Simulation summary

PET-OMAD-S (machine-learned potential) gives Zr3Nb3C4 [P3m1] a volume of 14.3 Å³ per atom.
EAM (force field) gives PtFe4 [No. 166] a volume of 11.5 Å³ per atom.
PBE predicts that Zr2LaNaO6 [No. 51] has a volume of 13.7 Å³ per atom.
r2SCAN gives Co3PtGe2Si2 [No. 6] (-2% uniaxial strain along [001]) a volume of 13.0 Å³ per atom.
SevenNet-0 (machine-learned potential) predicts that ordered Ti2Ga0.5Al0.5C [No. 187] has a volume of 13.9 Å³ per atom.
PBE predicts that trigonal Ti2C [No. 166] has a volume of 13.3 Å³ per atom.
PET-MAD-S 1.6 (machine-learned potential) predicts that alpha-quartz SiO2 (-2% biaxial strain in the (0001) plane) has a volume of 12.2 Å³ per atom. Experimentally, unstrained SiO2 (P3121) has a volume of 12.56 Å³/atom (diffraction).
PET-OMat-S (machine-learned potential) predicts that Ge4SiC3 [No. 156] (at 1.5 GPa) has a volume of 13.9 Å³ per atom.